Computed values

rev-vdW-DF2 predicts that Mo2PtSe4Te2 (P3m1) has a formation enthalpy of -0.25 eV/atom.
vdW-DF2 gives C46H26Br6N8O12 (P-1) (external pressure of 2 GPa) (remark: doubtful) an effective mass of electrons of 4.85 m0.
PBEsol gives SrGeF (R-3m) (shear strain of +4.5% between the [1-100] and [11-20] directions) a harmonic mean of the directional hole effective masses of 0.860 m0, an E(ε) − E(0) of 4.445 meV/atom and a shear stress τ of 1.595 GPa.
r2SCAN+D3(BJ) gives C12H12Br2Cl2CuN2 (P-1) ((001)-plane biaxial strain: +1.5%) a maximum local spin moment of 0.543 Bohr magnetons.
PBEsol+DMFT predicts that Pd2LiSb (Fm-3m) (lattice parameters set to YPd2Sb values) has a maximum dynamically screened moment of a d shell in the paramagnetic state of 0.018 Bohr magnetons, a maximum short-time (τ = 0) d-shell moment of 0.631 Bohr magnetons and a quasiparticle mass renormalization of 1.027.
PET-OMat-S (machine-learned potential) gives Ru2EuSiP (I4mm) a lowest optical phonon frequency at Γ (imaginary shown as negative) of 106.2 cm^-1.
LAK predicts that Cu4Mg2SiGeS6Se2 (Cm) has an effective mass of electrons of 0.35 m0.
PBEsol predicts that Sr2TeSeV4O16 (C2/m) has an effective mass of electrons of 1.15 m0.
r2SCAN predicts that BeO (Fm-3m) has a ρ_calc of 3.489 g/cc, a mean nearest-neighbor separation of 1.812 Å, a cell length a of 3.624 Å and a ⟨dNN⟩ (Be site, 6-fold coordination) of 1.812 Å. Experiment gives BeO (α, P63mc) a density of 3.008 g/cm³ (99.5% BeO ceramic).
B3PW91 gives Y4SnS7 (P-3m1) (external pressure of 0.5 GPa) a theoretical bandgap energy of 2.52 eV.
r2SCAN+rVV10 gives GaBr2 (Cm) (lattice parameters set to GaI2 values) (remark: doubtful: two programs disagree under rev-vdW-DF2) a harmonic mean of the directional hole effective masses of 1.960 m0.
HSE06 predicts that VSr2O3 (C2/m) has a theoretical bandgap energy of 2.38 eV.
r2SCAN predicts that SrPtGa2Si (I4mm) (at 10 GPa) has a cell length a of 4.151 Å, a c-axis lattice parameter of 10.45 Å, a ρ_calc of 8.303 g/cc, a mean nearest-neighbor separation of 2.552 Å, a distance from silicon to the closest atom in its first coordination shell of 2.340 Å and a largest Si–ligand distance in the first coordination shell of 2.570 Å.
Hartree-Fock+SOC gives IrKO2 (P-3m1) an elastic stiffness coefficient c33 of 255.3 GPa, an elastic stiffness coefficient c44 of 26.54 GPa, a Poisson's ratio (Voigt–Reuss–Hill average) of 0.295, a vL (polycrystal) of 5.151 km s⁻¹, a transverse sound velocity vt of the polycrystalline aggregate of 2.776 km s⁻¹ and a Debye temperature from elastic wave velocities of 386.1 K.
PBEsol predicts that InCdAgSe3 (P1) (Cm configuration, 71% heteroatomic pairs) has a volume per atom of 27.7 Å3/atom.
WC predicts that ordered Hf0.5Zr0.5O2 (Pc) (remark: doubtful: it includes the strain energy of another functional's geometry) has a formation enthalpy of -3.56 eV/atom.
PBEsol predicts that InScY2N4 (Cmmm) has a transverse sound velocity vt of the polycrystalline aggregate of 4.337 km s⁻¹ and a Debye temperature from elastic wave velocities of 605.3 K.
HSE06 predicts that CrLaCl2F4 (I4/mmm) has a theoretical bandgap energy of 4.19 eV.
vdW-DF-cx gives CdCN2 (R-3m) ((0001)-plane biaxial strain: -0.8%) a volume per atom of 13.1 Å3/atom. Experimentally, unstrained CdCN2 (R-3m) has a volume of 13.10 Å³/atom (diffraction).
r2SCAN predicts that RuPt2AgRh4 (R-3m) has a formation enthalpy of 0.29 eV/atom.
PBEsol predicts that In3Co3Pd2 (P-62m) has a density of electronic states g(E) within roughly 0.2 eV on either side of the Fermi level of 1.018 states/eV per atom, a degree of spin polarisation around EF of -72.50 % and a maximum local spin moment of 1.294 Bohr magnetons.
PET-OMat-S (machine-learned potential) gives Rh5Cr (P4/mmm) a volume per atom of 13.7 Å3/atom.
r2SCAN gives Sn3Pd2U (P6/mmm) (remark: not the ground state) a magnetization M of 0.53 μ_B/atom.
MS1 predicts that Sc4PSeS2 (P2/m) ((100)-plane biaxial strain: +2%) has a density of electronic states g(E) within roughly 0.2 eV on either side of the Fermi level of 0.432 states/eV per atom.
r2SCAN gives CuNi2Al4Co (P4mm) (remark: without LO-TO splitting) a top zone-centre optical mode of 398 cm^-1.
MACE-MPA-0 (machine-learned potential) gives In2CdGeSb4 (I-42m) a Hill shear modulus of 16.09 GPa, a Young's modulus E in the Hill approximation of 42.85 GPa, an elastic stiffness coefficient c11 of 57.74 GPa, an elastic stiffness coefficient c12 of 37.17 GPa, an elastic stiffness coefficient c13 of 35.31 GPa and an elastic stiffness coefficient c33 of 51.36 GPa.
PET-OMat-S (machine-learned potential) gives Co5Pt (P-62m) a Hill shear modulus of 89.22 GPa, a Young's modulus E in the Hill approximation of 223.2 GPa, an elastic stiffness coefficient c11 of 273.4 GPa, an elastic stiffness coefficient c12 of 100.3 GPa, an elastic stiffness coefficient c13 of 71.20 GPa and an elastic stiffness coefficient c33 of 312.8 GPa.
B1WC predicts that HgBe4SeTe4 (Cm) (at 4.5 GPa) has a theoretical direct band gap of 1.609 eV.
MACE-MPA-0 (machine-learned potential) gives Cr3Si (Fm-3m) a formation enthalpy of -0.17 eV/atom. As measured, Cr3Si (Pm-3n) has a formation enthalpy of -30 kcal/mol (298 K).
HSE06 predicts that Cd2Au2La (I4/mmm) (lattice parameters set to LaAu2Zn2 values) has a theoretical bandgap energy of 0.00 eV.
HSE06 gives NiCs2BrCl5 (I4mm) a theoretical bandgap energy of 1.74 eV.
HSE06 gives AlScLa2O6 (P-6m2) a theoretical direct band gap of 2.965 eV and a harmonic mean of the directional hole effective masses of 1.488 m0.